{"formula": "NaRuO3", "sg": "R-3c", "xc": "r2SCAN meta-GGA", "crystallographic density Dx [g/cm3]": 5.31, "cohesive energy per atom [eV/atom]": 4.55}
{"formula": "YbF3", "sg": "Pnma", "xc": "r2SCAN meta-GGA", "crystallographic density Dx [g/cm3]": 8.08, "energy above the convex hull of competing phases [meV per atom]": -538, "cohesive energy per atom [eV/atom]": 5.29, "lab value": "density = 8.2 g/cm³ (293 K)"}
{"formula": "AcCo2Ge2", "sg": "I4/mmm", "xc": "r2SCAN meta-GGA", "atomic volume [Å³ per atom]": 19}
{"formula": "K3Cr4F12", "sg": "R-3, rhombohedral", "xc": "r²SCAN+U", "crystallographic density Dx [g/cm3]": 3.36}
{"formula": "LiSnBr3", "sg": "R-3c, rhombohedral", "xc": "r²SCAN+rVV10", "formation energy from the elements [eV/atom]": -1.1}
{"formula": "CrV3O6", "sg": "P1, triclinic", "xc": "r²SCAN+U", "remark": "the magnetic order is undecided", "net magnetic moment μ [μ_B/atom]": 0.0}
{"formula": "RbNiO2", "sg": "I-42d, tetragonal", "xc": "r²SCAN+rVV10", "largest atomic magnetic moment [Bohr magnetons]": 1.63, "magnetisation μ0M [T]": 0.00, "energetic preference for ferromagnetism over the lowest-lying alternative ordering [meV per magnetic atom]": -229}
{"formula": "Sc2VIr5B2", "sg": "P4/mbm, tetragonal", "xc": "r2SCAN meta-GGA", "largest atomic magnetic moment [Bohr magnetons]": 1.16, "magnetisation μ0M [T]": 0.00, "absolute DOS spin polarization at EF [%]": 0.0, "energetic preference for ferromagnetism over the lowest-lying alternative ordering [meV per magnetic atom]": -8}
{"formula": "Li2BaSi", "sg": "Pmmn", "xc": "DFT (PBE)", "crystallographic density Dx [g/cm3]": 3.02, "energy above the convex hull of competing phases [meV per atom]": -17, "cohesive energy per atom [eV/atom]": 2.70, "density of states at the Fermi level [per eV per atom]": 0.116, "lab value": "density = 2.99 g/cm³ (X-ray density)"}
{"formula": "PbLa2CoO6", "sg": "P2_1/c, monoclinic", "xc": "r2SCAN meta-GGA", "atomic volume [Å³ per atom]": 14}
{"formula": "Li3Au", "sg": "Fm-3m", "xc": "DFT (PBE)", "atomic volume [Å³ per atom]": 16, "lab value": "volume = 15.64 Å³/atom (diffraction)"}
{"formula": "CeNCl", "sg": "P4/nmm, tetragonal", "xc": "r2SCAN meta-GGA", "net magnetic moment μ [μ_B/atom]": 0.0}